DFT results

trigonal As (P-3m1, #164) by r2SCAN+rVV10 -> zz component of the As electric-field-gradient tensor in its principal axis system -9.65 ×10²¹ V/m², η of the EFG at As 0.00, magnitude of C_Q(As) 72.6 MHz, highest pure quadrupole resonance frequency of arsenic 36.3 MHz; vs measured: As (R-3m): quadrupole coupling 45.444 MHz (for As, for ⁷⁵As, at 298 K, by nuclear quadrupole resonance, on a polycrystal), NQR frequency 22.72 MHz (for As, for ⁷⁵As, at room temperature, by pulsed nuclear quadrupole resonance, on a powder)
orthorhombic Cu3Ni (Cmmm, #65) by r2SCAN meta-GGA -> zz component of the Ni electric-field-gradient tensor in its principal axis system 0.76 ×10²¹ V/m², η of the EFG at Ni 0.34, magnitude of C_Q(Ni) 2.96 MHz, highest pure quadrupole resonance frequency of nickel 1.51 MHz
tetragonal RhCo2Hf3 (P4/mmm, #123) by r2SCAN meta-GGA -> zz component of the Co electric-field-gradient tensor in its principal axis system 0.49 ×10²¹ V/m², η of the EFG at Co 0.00, magnitude of C_Q(Co) 5.01 MHz, highest pure quadrupole resonance frequency of cobalt 1.07 MHz, zz component of the Rh electric-field-gradient tensor in its principal axis system -3.66 ×10²¹ V/m², η of the EFG at Rh 0.00
C7H7BO3 (Cc) by r2SCAN+rVV10 -> zz component of the B electric-field-gradient tensor in its principal axis system 3.08 ×10²¹ V/m², η of the EFG at B 0.31, magnitude of C_Q(B) 3.02 MHz, highest pure quadrupole resonance frequency of boron 1.53 MHz
tetragonal Mg2Fr3F7 (I4/mmm, #139) by r2SCAN meta-GGA -> zz component of the Mg electric-field-gradient tensor in its principal axis system -1.12 ×10²¹ V/m², η of the EFG at Mg 0.00, magnitude of C_Q(Mg) 5.37 MHz, highest pure quadrupole resonance frequency of magnesium 1.61 MHz
tetragonal InWRh2 (P4/mmm, #123) by r2SCAN meta-GGA -> zz component of the Rh electric-field-gradient tensor in its principal axis system 2.91 ×10²¹ V/m², η of the EFG at Rh 0.00, zz component of the W electric-field-gradient tensor in its principal axis system 6.56 ×10²¹ V/m², η of the EFG at W 0.00, zz component of the In electric-field-gradient tensor in its principal axis system -4.67 ×10²¹ V/m², η of the EFG at In 0.00
TlW2MoO8 (P-3m1) by r2SCAN+U -> zz component of the Tl electric-field-gradient tensor in its principal axis system -9.34 ×10²¹ V/m², η of the EFG at Tl 0.01, zz component of the W electric-field-gradient tensor in its principal axis system 0.85 ×10²¹ V/m², η of the EFG at W 0.90, zz component of the Mo electric-field-gradient tensor in its principal axis system -0.72 ×10²¹ V/m², η of the EFG at Mo 0.31
monoclinic Pd2Ba3Ge4 (C2/m, #12) by r2SCAN meta-GGA -> zz component of the Pd electric-field-gradient tensor in its principal axis system 8.54 ×10²¹ V/m², η of the EFG at Pd 0.90, magnitude of C_Q(Pd) 136 MHz, highest pure quadrupole resonance frequency of palladium 36.7 MHz
cubic Sr3BaSb3 (P213, #198) by r2SCAN+rVV10 -> zz component of the Ba electric-field-gradient tensor in its principal axis system -5.40 ×10²¹ V/m², η of the EFG at Ba 0.00, magnitude of C_Q(Ba) 30.8 MHz, highest pure quadrupole resonance frequency of barium 15.4 MHz, zz component of the Sb electric-field-gradient tensor in its principal axis system 4.75 ×10²¹ V/m², η of the EFG at Sb 0.51
hexagonal Rh2SbTe (P-6m2, #187) by r2SCAN meta-GGA -> zz component of the Rh electric-field-gradient tensor in its principal axis system -1.84 ×10²¹ V/m², η of the EFG at Rh 0.00, zz component of the Sb electric-field-gradient tensor in its principal axis system 11.0 ×10²¹ V/m², η of the EFG at Sb 0.00, magnitude of C_Q(Sb) 145 MHz, highest pure quadrupole resonance frequency of antimony 43.4 MHz
cubic AuRhV6 (Pm-3, #200) by r2SCAN meta-GGA -> zz component of the V electric-field-gradient tensor in its principal axis system -1.56 ×10²¹ V/m², η of the EFG at V 0.04, magnitude of C_Q(V) 1.96 MHz, highest pure quadrupole resonance frequency of vanadium 0.420 MHz, zz component of the Rh electric-field-gradient tensor in its principal axis system 0.69 ×10²¹ V/m², η of the EFG at Rh 0.43
monoclinic Ca2SbSe (C2/m, #12) by r2SCAN+rVV10 -> zz component of the Ca electric-field-gradient tensor in its principal axis system -0.85 ×10²¹ V/m², η of the EFG at Ca 0.52, magnitude of C_Q(Ca) 0.841 MHz, highest pure quadrupole resonance frequency of calcium 0.175 MHz, zz component of the Sb electric-field-gradient tensor in its principal axis system -31.1 ×10²¹ V/m², η of the EFG at Sb 0.64